Calculated properties

formula	space group	system	theory	result	measured
InGaS2	P-6m2, #187	under uniaxial strain of -3.6% in the [0001] direction, other dimensions fixed	HSE06@PBE	calculated smallest direct gap 1.588 eV	-
Ca2H2ClBr	P4mm, #99	biaxially strained by -3% in the (001) plane, cell otherwise fixed	GW (G0W0@PBE)	calculated smallest direct gap 6.106 eV	-
RbLiMgF4	P4/mmm, #123	external pressure of 2 GPa	HSE06@PBE	calculated smallest direct gap 8.002 eV	-
In2GaYN4	Pm, #6	under uniaxial strain of -1% in the [001] direction	GW (G0W0@PBE)	calculated smallest direct gap 1.300 eV	-
rutile ferrous fluoride	P4_2/mnm, #136	ε_biax = +2% in the (001) plane	HSE06	calculated smallest direct gap 3.927 eV; largest spin moment on one atom 3.726 μB	unstrained FeF2 (P42/mnm): ordered moment = 4.05 μB (for Fe, at a low temperature)
MgZnSi2O6	R3, #146	-	r²SCAN	calculated smallest direct gap 5.563 eV	-
Mg2ZrSnO6	P4/mmm	-	HSE06@PBE	calculated smallest direct gap 2.525 eV	-
aluminium arsenate (AlAsO4)	I-4, #82	ε_biax = -1.6% in the (001) plane	r²SCAN	calculated smallest direct gap 5.118 eV	-
In2AlN3	Imm2, #44	under uniaxial strain of -2.4% in the [001] direction	HSE06@PBE	calculated smallest direct gap 1.636 eV	-
GaAlN2	P3m1, #156	under uniaxial strain of +1.5% in the [1-100] direction, other dimensions fixed	HSE06@PBE	calculated smallest direct gap 4.064 eV	-
alpha-gallia	-	under uniaxial strain of +2% in the [0001] direction, other dimensions fixed	AM05	calculated smallest direct gap 2.798 eV	unstrained Ga2O3 (α (corundum), R-3c): smallest direct gap = 5.3 eV
LiGaHf2O6	Pmm2, #25	-	HSE06@PBE	calculated smallest direct gap 3.349 eV	-
ZB indium(III) phosphide	-	under uniaxial strain of +1.5% in the [110] direction, other dimensions fixed	HSE06@PBE	calculated smallest direct gap 1.117 eV	unstrained InP (F-43m): band gap = 1.41 eV (direct)
CuPt-ordered InGaP2	-	-	PBE0	calculated smallest direct gap 2.205 eV	band gap = 1.8 eV (CuPt-ordered, 298 K, approximate, spontaneously ordered sample)
AlGaF6	R-3, #148	ε_biax = +1.5% in the (0001) plane	revTPSS	calculated smallest direct gap 5.934 eV	-
Sc3GaO6	R3, #146	external pressure of 20 GPa	PBE0	calculated smallest direct gap 6.901 eV	-